Calculated properties

Within DFT (r2SCAN), Y2PtGa8 (P4/mmm, no. 123) is found to have a cell volume per atom of 19 Å³ per atom.

FeRh5Zn2B2 (P4/mbm, no. 127) was studied in DFT (r2SCAN), where its cell volume per atom equals 12 Å³ per atom.

Within DFT (r2SCAN), YIn5 (Cmmm, no. 65) is found to have a cell volume per atom of 25 Å³ per atom.

Sn2SbAs (R3m) was studied in r²SCAN+rVV10, where its cell volume per atom equals 26 Å³ per atom.

Ba5Sb2 (C2/c) was studied in r²SCAN+rVV10, where its cell volume per atom equals 47 Å³ per atom.

RbNaF2 (P4/nmm) was studied in DFT (r2SCAN), where its cell volume per atom equals 18 Å³ per atom.

Within r²SCAN+rVV10, CsHI3 (P-1, no. 2) is found to have a cell volume per atom of 41 Å³ per atom.

Measurements on HoAu4 (I4/m) find a volume of 18.48 Å³/atom (diffraction). Within DFT (r2SCAN), HoAu4 (I4/m) is found to have a cell volume per atom of 19 Å³ per atom.

Y2MnNi4Ge3 (P-4m2, no. 115) was studied in DFT (r2SCAN), where its cell volume per atom equals 16 Å³ per atom.

Within DFT (r2SCAN), Sc2Cu2Ag (P4/mbm, no. 127) is found to have a cell volume per atom of 17 Å³ per atom.

Ca2Mn2C2N (C2/m, no. 12) was studied in DFT (r2SCAN), where its cell volume per atom equals 14 Å³ per atom.

RbFeRhAs2 (I-4m2, no. 119) was studied in DFT (r2SCAN), where its cell volume per atom equals 23 Å³ per atom.

Within DFT (r2SCAN), La5AgIn4 (P4/mmm, no. 123) is found to have a cell volume per atom of 30 Å³ per atom.

Within DFT (r2SCAN), PZT 60/40 (R3m, no. 160) is found to have a cell volume per atom of 14 Å³ per atom.

YInBi2 (P4/mmm) was studied in r²SCAN+rVV10, where its cell volume per atom equals 28 Å³ per atom.

PtVSe4 (Cm, no. 8) was studied in r²SCAN+rVV10, where its cell volume per atom equals 22 Å³ per atom.

Rb3Na3ZnF8 (R-3m, no. 166) was studied in DFT (r2SCAN), where its cell volume per atom equals 17 Å³ per atom.

Within r²SCAN+rVV10, Nd3CuSnSe7 (P63) is found to have a cell volume per atom of 25 Å³ per atom.

Na3CeRh2S6 (C2/m) was studied in DFT (r2SCAN), where its cell volume per atom equals 20 Å³ per atom.

RuRh6Zn (P4/mmm, no. 123) was studied in DFT (r2SCAN), where its cell volume per atom equals 14 Å³ per atom.

Mg2RhSn2 (C2/m, no. 12) was studied in DFT (r2SCAN), where its cell volume per atom equals 21 Å³ per atom.

Sc5Mg4Ti (P4/mmm, no. 123) was studied in DFT (r2SCAN), where its cell volume per atom equals 23 Å³ per atom.

Within DFT (r2SCAN), LaScAu4Al2 (R-3m, no. 166) is found to have a cell volume per atom of 20 Å³ per atom.

Within DFT (r2SCAN), ThCr4Al8 (I4/mmm, no. 139) is found to have a cell volume per atom of 16 Å³ per atom.